Computed values

tetragonal K2PdCl4 (P4/mmm), under +0.75% of biaxial strain in the (001) plane by GGA-PBEsol -> lattice constant a 7.037 Å, lattice constant c 4.075 Å [expt.: unstrained K2PdCl4 (P4/mmm): a = 7.026, c = 4.08 Å (diffraction)]
NaCl-type PaN by r²SCAN -> lattice constant a 4.945 Å [expt.: a = 5.047 Å (NaCl type)]
rhombohedral MgZnSnGeO6 (R3) by GGA-PBE -> lattice constant a 5.192 Å, lattice constant c 14.07 Å, density 5.717 g/cm³, mean distance to the nearest neighbour 1.974 Å, mean distance from Sn to its 6 nearest neighbours 2.099 Å, mean distance from Ge to its 6 nearest neighbours 1.946 Å
diamond (C), substitutional P dopant (P_{C}), 1 in 54 by DFT-LDA -> lattice constant a 3.571 Å, mean distance from the doped site to its 4 nearest neighbours 1.693 Å, change in volume per atom 2.830 %
orthorhombic TiNb2MoN4 (Pmm2) by GGA-PBEsol -> lattice constant a 2.916 Å, lattice constant b 5.419 Å, lattice constant c 5.046 Å
CdHgSTe (P3m1), under +0.8% of biaxial strain in the (0001) plane (on the ordered crystal's own axes) by GGA-PBEsol -> lattice constant a 4.408 Å, lattice constant c 7.132 Å
hexagonal NbPb2 (P6222), Mo dopant on a Nb site (Mo_{Nb}), 16.7% Mo by r²SCAN -> lattice constant a 5.605 Å, lattice constant c 7.604 Å, mean distance from the doped site to its 10 nearest neighbours 3.126 Å, change in volume per atom -0.721 %
trigonal GeSe2 (P-3m1), Cr dopant on a Ge site (Cr_{Ge}), 1 in 9 by rev-vdW-DF2 -> lattice constant a 3.665 Å, lattice constant c 5.705 Å, mean distance from the doped site to its 6 nearest neighbours 2.494 Å, change in volume per atom -3.571 %
rhombohedral Pb2CGe (R3m) by GGA-PBE -> lattice constant a 4.116 Å, lattice constant c 21.20 Å, density 7.994 g/cm³, mean distance to the nearest neighbour 2.444 Å, shortest distance between two atoms 2.305 Å
hexagonal Ti6SeS5 (P-6m2), Te dopant on a S site (Te_{S}) (site 2 of 3), 20% Te by GGA-PBEsol -> lattice constant a 3.293 Å, lattice constant c 19.91 Å, mean distance from the doped site to its 6 nearest neighbours 2.745 Å, change in volume per atom 6.487 %
cubic HfSc3N4 (Pm-3m) by GGA-PBE -> lattice constant a 4.513 Å
monoclinic In2Ga4Se3S3 (Cm) by r²SCAN+D3(BJ) -> lattice constant a 19.55 Å, lattice constant b 3.744 Å, lattice constant c 8.339 Å, density 4.734 g/cm³, mean distance to the nearest neighbour 2.406 Å, β of the conventional cell 104.7 °